crystal, symmetry, case, method, remark, result, expt.
hexagonal NbPdGe, P-6m2, -, HSE, doubtful, mean magnitude of the group velocity on the Fermi surface 3.994 10⁵ m/s, -
hexagonal WRu5, P-62m, -, r²SCAN, -, phonon-limited basal-plane resistivity at room temperature 15.34 micro-ohm cm; c-axis ρe-ph at room temperature 18.12 micro-ohm cm; electron-phonon coupling strength λ 0.456; 300 K electron mean free path 5.971 nm, -
monoclinic NaBO2, Cc, -, HSE, -, theoretical minimum direct band gap 6.025 eV, -
CoAuSn4, P4/mmm, -, PET-OMat-S (machine-learned potential), -, formation energy from the elements -0.1 eV/atom, -
wurtzite AlN, -, under uniaxial strain of -0.5% in the [0001] direction, PET-OMat-S (machine-learned potential), without LO-TO splitting, highest Γ-point phonon frequency 712 cm-1, "AlN (F-43m): highest zone-centre phonon 646 cm⁻¹ (film, infrared spectroscopic ellipsometry)"
A15 Ta3Au, -, under uniaxial strain of +0.5% in the [001] direction, GGA-PBEsol, without LO-TO splitting, highest Γ-point phonon frequency 205 cm-1, -
Ni5Pb, Cmmm, on the lattice of Ni5Ge, SevenNet-l3i5 (machine-learned potential), without LO-TO splitting, highest Γ-point phonon frequency 318 cm-1, -
tetragonal MnGaSi, I4/mmm, "(001) biaxial strain, ε = +2%", r²SCAN, -, lowest zone-center optical phonon frequency (negative if imaginary) 87.62 cm-1, -
monoclinic Sb2AsS2, C2/m, pressure: 2 GPa, HSE12s+SOC, -, theoretical minimum direct band gap 0.569 eV, -
hexagonal KLiTe, P6_3/mmc, -, PET-OMAD-S (machine-learned potential), without LO-TO splitting, highest Γ-point phonon frequency 337 cm-1, -
NiZnAl, Pmmm, -, GGA-PBEsol, -, lowest zone-center optical phonon frequency (negative if imaginary) 120.3 cm-1, -
trigonal Sr2TeI2, P-3m1, -, HSE06+D3, -, volume per atom 43 Å^3/atom, -